DFT results

PBEsol gives Ga4Al4P5As3 (Pmm2) (at 4 GPa) an absorption edge at α = 10 μm⁻¹ of 2.701 eV, a reflectance R at λ = 589 nm of 33.22 %, a real part of the complex refractive index at 589 nm of 3.719, an imaginary part of the refractive index at 589 nm of 0.072, a real part of the complex refractive index at 193 nm of 1.314 and an imaginary part of the refractive index at 193 nm of 2.875.

MACE-MPA-0 (machine-learned potential) predicts that CoPt (P4/nmm) has an atomic volume of 13.5 Å³/atom. Experiment gives CoPt (P4/mmm) a volume of 13.34 Å³/atom (diffraction).